| Crystal | Symmetry | System | Functional | Remark | Result | lab value |
|---|---|---|---|---|---|---|
| HfN2Zr | P-3m1 | neutral N vacancy (VN) (next to 3 Hf and 3 Zr), supercell size: 32 atoms | LAK | - | near-Fermi-level density of states (DOS, window half-width ≈ 0.4 eV) 0.290 states/eV per atom | - |
| (11-20) PbSSeSn surface | R3m | film thickness 4.2 Å | PBE | - | valence band maximum below the vacuum level 4.65 eV | - |
| Al2PAs | Cm | - | PBE | - | cell parameter a 13.18 Å; length of lattice vector b 3.976 Å; lattice parameter c 6.885 Å; calculated density 2.989 g/cm3; mean nearest-neighbour distance 2.411 Å; ∠(a, c) of the conventional cell 100.0 degrees | - |
| AsGaIn2Sb2 | P3m1 | Se atom occupying a Sb lattice site (SeSb) (next to 1 Ga and 3 In), on 1 of 8 sublattice sites | PBEsol | - | calculated HOMO-LUMO gap 0.000 eV | - |
| (001) Al2CuTi3 surface | P2/m | film thickness 6.8 Å | PBE | - | calculated energy gap 0.00 eV | - |
| (110) PbSc2Zn surface | P4/mmm | film thickness 7.4 Å | PBEsol | - | near-Fermi-level density of states (DOS, window half-width ≈ 0.2 eV) 1.004 states/eV per atom | - |
| anti-Ruddlesden–Popper Ca4As2O | I4/mmm | - | PBEsol | - | average volume per atom 22.1 Å^3/atom | - |
| In8AsP3Sb4 | P3m1 | - | PET-OMAD-S (machine-learned potential) | - | Hill shear modulus 21.27 GPa; Young's modulus (Voigt–Reuss–Hill average) 55.70 GPa; second-order elastic constant C11 77.20 GPa; second-order elastic constant C12 38.59 GPa; second-order elastic constant C13 27.15 GPa; second-order elastic constant C33 99.35 GPa | - |
| (100) CoFeTe2 surface | Imm2 | film thickness 7.9 Å | RPBE | doubtful | E_vac − E_F 4.10 eV | - |
| (010) CuGaSeTe surface | Cc | film thickness 12.5 Å | PBE | - | E_surf 0.29 J/m² | - |
| NiPtSi2Ti2 | Pmn21 | neutral Pt vacancy (VPt), supercell size: 24 atoms | PBE | - | near-Fermi-level density of states (DOS, window half-width ≈ 0.4 eV) 0.584 states/eV per atom | - |
| (110) B2 RuTi surface | Pm-3m | film thickness 6.5 Å | r2SCAN | - | mean nearest-neighbour distance 2.611 Å; height difference between the highest and lowest nuclei in the film 4.328 Å; shortest interatomic distance d_min 2.568 Å | - |
| AlCeSi | I41md | - | PBE+D3 | - | near-Fermi-level density of states (DOS, window half-width ≈ 0.2 eV) 1.963 states/eV per atom; spin polarization near the Fermi level 64.84 %; largest atomic spin magnetic moment 0.594 μB | ordered moment 1.2 μB (single crystal, for Ce, 1.4 K, single-crystal neutron diffraction) |
| L11 PdPt | - | - | r2SCAN | - | near-Fermi-level density of states (DOS, window half-width ≈ 0.2 eV) 1.815 states/eV per atom; mean magnitude of the group velocity on the Fermi surface 3.456 10⁵ m/s | - |
| (110) thortveitite-type As2Mg2O7 surface | - | film thickness 5.2 Å | PBE | - | calculated minimum direct energy gap 3.120 eV | - |
| In2SeS | R3m | sheet, 1 layer | LDA | doubtful | valence band maximum below the vacuum level 6.31 eV | - |
| MnS | R-3m | Se substituting for S, 1 in 14 | LDA | doubtful: it includes the strain energy of another functional's geometry | ΔE_sub 0.69 eV | - |
| (010) NiPdSi2 surface | Pmn21 | film thickness 10.7 Å | LDA | - | near-Fermi-level density of states (DOS, window half-width ≈ 0.2 eV) 0.339 states/eV per atom | - |
| Pt5S2Se8 | C2/m | two-dimensional structure, number of layers: 1 | optB88-vdW | - | cleavage energy 0.45 J/m² | - |
| CoCu2Ni | Cm | Al atom occupying a Co lattice site (AlCo) (next to 2 Co, 5 Cu and 5 Ni), on 1 of 6 sublattice sites | r2SCAN+rVV10 | - | near-Fermi-level density of states (DOS, window half-width ≈ 0.4 eV) 0.655 states/eV per atom; spin polarization near the Fermi level -49.31 %; net spin magnetic moment per cell 11.29 μB; largest atomic spin magnetic moment 1.959 μB | - |
| GeSi6Sn5 | Cm | - | r2SCAN | doubtful: it includes the strain energy of another functional's geometry | ΔH_f 0.12 eV/atom | - |
| (001) rocksalt NY surface | Fm-3m | film thickness 4.9 Å | LDA | - | valence band maximum below the vacuum level 3.27 eV | - |
| FeMnNiPt | P4mm | - | r2SCAN | - | near-Fermi-level density of states (DOS, window half-width ≈ 0.4 eV) 0.567 states/eV per atom; spin polarization near the Fermi level -44.53 %; largest atomic spin magnetic moment 3.685 μB | - |
| Pb3SSe2 | I4/mmm | P substituting for Se, 1 in 10 | PET-OMAD-S (machine-learned potential) | - | ΔE_sub 1.35 eV | - |
| Se8TaW3 | Pmm2 | - | LDA | - | near-Fermi-level density of states (DOS, window half-width ≈ 0.4 eV) 0.263 states/eV per atom | - |
| (100) AlGa2Li3O6 surface | C2/m | film thickness 12.9 Å | HSE06@PBE | - | electron affinity 2.59 eV | - |
| Lu2NbO8Ta | P2 | neutral Lu vacancy (VLu) (site 1 of 2), supercell size: 24 atoms | revPBE | - | calculated maximum gap around the Fermi energy 3.011 eV; calculated HOMO-LUMO gap 0.090 eV | - |
| L12 Ni3Fe | Pm-3m | - | PBEsol | - | near-Fermi-level density of states (DOS, window half-width ≈ 0.4 eV) 0.887 states/eV per atom; spin polarization near the Fermi level -60.38 %; largest atomic spin magnetic moment 2.828 μB | ordered moment 3.1 μB (single crystal, for Fe, 300 K, atomically ordered, neutron scattering) |
| Ge4Hf3Si4Zr | C222 | - | PBEsol | - | calculated density 8.601 g/cm3; mean nearest-neighbour distance 2.663 Å; cell parameter a 8.689 Å; length of lattice vector b 8.986 Å; lattice parameter c 5.091 Å; average distance from Zr to its 10 nearest neighbors 2.837 Å | - |
| BaClH | - | (100) surface slab, thickness ≈ 9 Å, Pb substituted for the outermost Ba | RPBE | - | electron affinity 2.63 eV | - |
| La2SSe2 | P-6m2 | - | LDA+SOC | - | CBM effective mass 0.88 m0 | - |
| ReS3SeW | P3m1 | - | LAK | doubtful: it includes the strain energy of another functional's geometry | energy of mixing ΔE_mix (reference states: W2S3Se and Re2S3Se, both in space group P3m1) -22.77 meV per atom | - |